## W2MoCrC3N in #1
HSE06 hybrid DFT results
theoretical band gap: 0.00 eV

## Ti3MoNi2 (110) in #123, 6.6 Å film
r2SCAN+rVV10 results
theoretical band gap: 0.00 eV

## Ag3LaGa2O6 in #12
GGA-PBEsol results
theoretical band gap: 1.05 eV

## LiMgRh2Zn2 in #1
HSE06 hybrid DFT results
theoretical band gap: 0.00 eV

## Hf2CSb in R-3m, (11-20) surface, 5.1 Å film
HSE06 hybrid DFT results
theoretical band gap: 0.00 eV

## VMo4Si3 (101) in #140, 4.3 Å film
HSE06 hybrid DFT results
theoretical band gap: 0.00 eV

## ScTe4 (101) in #124, 9.7 Å film
r2SCAN+SOC results
theoretical band gap: 0.38 eV

## Au2Ga2Sb (0001) in #194, 6.4 Å film
HISS+SOC results
theoretical band gap: 0.00 eV

## Ti4NiGe3 in #140
r2SCAN meta-GGA results
theoretical band gap: 0.00 eV

## IrPdSi2 in Pmc21
HSEsol results
theoretical band gap: 0.00 eV

## KTbS2 in #166
HSE06 hybrid DFT results
remark: doubtful: the k-points may have missed a band edge, or a crossing of bands
theoretical band gap: 3.17 eV

## Co2Pd2Ni (110) in #107, 5.5 Å film
HSE06 hybrid DFT results
theoretical band gap: 0.00 eV

## Hf3Pt2PdZnIn2, (010)-cut slab, about 13 Å thick ({10-10} on the underlying hexagonal axes), with Al for the outermost In
HSE06 hybrid DFT results
theoretical band gap: 0.00 eV

## Fe4Si7Ge in Imm2
AM05 results
theoretical band gap: 0.23 eV

## RuPt in #166
MS-PBEl results
theoretical band gap: 0.00 eV

## Li2AlBSe4 in #5
GW (G0W0 from r2SCAN) results
theoretical band gap: 3.92 eV

## Sr3Al2Si2 (010) in #71, 7.1 Å film
HSE06 hybrid DFT results
theoretical band gap: 0.00 eV

## NaIrS2 (11-20) in #164, 5.4 Å film
SCAN+rVV10 results
theoretical band gap: 0.00 eV

## Hg4ZnSe2Te3 in #44
vdW-DF3-opt1 results
theoretical band gap: 0.00 eV

## ScHf3Pt2 in Pmc21, (010) surface, 8.1 Å film
GGA-PBEsol results
theoretical band gap: 0.00 eV

## YBiO3 (0001) in #148, 4.9 Å film
HSE06 hybrid DFT results
theoretical band gap: 2.72 eV
expt.: YBiO3 (defective fluorite-type cubic, Fm-3m): smallest direct gap 3.6 eV (film, spectroscopic ellipsometry and optical transmission)

## Nb6InGa in Pm-3
HSE06 hybrid DFT results
theoretical band gap: 0.00 eV

## FePd6Zn5 in C2/m
r2SCAN meta-GGA results
theoretical band gap: 0.00 eV

## iron(II) fluoride (FeF2) in #12, (100) surface plane, 7.7 Å film
HSE03 results
remark: not the ground state; doubtful
theoretical band gap: 2.58 eV